First-principles data

With GGA-PBEsol, we obtain for vacancy-ordered double perovskite Cs₂TeI₆ a mass per unit volume of 4.903 g/cm^3, a nearest-neighbor distance averaged over all atoms of 3.193 Å, a cell length a of 11.61 Å and a mean distance d_avg of the 6 nearest atoms from the Te site of 2.933 Å. Experimentally, it has a density of 4.7 g/cm³ (cubic) and a = 11.709 Å (300 K, time-of-flight neutron powder diffraction).

With DFT-LDA, we obtain for trigonal Mn₂AsBr (P3m1, no. 156) a V/N of 21 Å3/atom.

Calculations on Zn4TeSe3 (P-43m) with GGA-PBEsol yield a V/N of 24 Å3/atom.

Calculations on monoclinic PdMoSe₄ (P2/m, no. 10) with r2SCAN meta-GGA (remark: doubtful: it includes the strain energy of another functional's geometry) yield an enthalpy of formation of -0.3 eV/atom.

With DFT-LDA, we obtain for monoclinic AlB₂N₂Sb (Cm, no. 8) an enthalpy of formation of -0.3 eV/atom.

Calculations on trigonal Sc₄InBP₆ (P3m1, no. 156) with HSE06 hybrid DFT yield a theoretical bandgap energy of 0.3 eV.

Calculations on monoclinic Li₄Cr₃NiO₈ (C2/m, no. 12) with r2SCAN meta-GGA yield a net spin moment of 0.6 μ_B/atom.

With r2SCAN meta-GGA, we obtain for hexagonal Ba₃Co₂MoO₉ (P6₃/mmc, no. 194) a net spin moment of 0.0 μ_B/atom.

Calculations on trigonal ordered In₀.₅Ga₀.₅P (P3m1, no. 156) with PBE+D3 (remark: doubtful: it includes the strain energy of another functional's geometry) yield an enthalpy of formation of -0.3 eV/atom.

Calculations on LiMnNbO4 (P4322) with PBE+U yield a cell length a of 6.273 Å and a c-axis length of 8.638 Å. Measurements on it find a = 6.186, c = 8.531 Å (powder, X-ray diffraction).

With r2SCAN meta-GGA, we obtain for tetragonal ZrGeO₄ (P4̄m2, no. 115) (on the lattice of ZrTiO4) a nearest-neighbor distance averaged over all atoms of 1.967 Å and a mean distance d_avg of the 4 nearest atoms from the Ge site of 1.939 Å.

Calculations on rhombohedral PbZnSe₂ (R3̄m, no. 166) with DFT-LDA yield a G_Hill of 12.62 GPa, a modulus of elasticity (Hill average) of 33.06 GPa, a C11 of 72.73 GPa, a C12 of 27.28 GPa, a C13 of 17.80 GPa and a C33 of 26.61 GPa.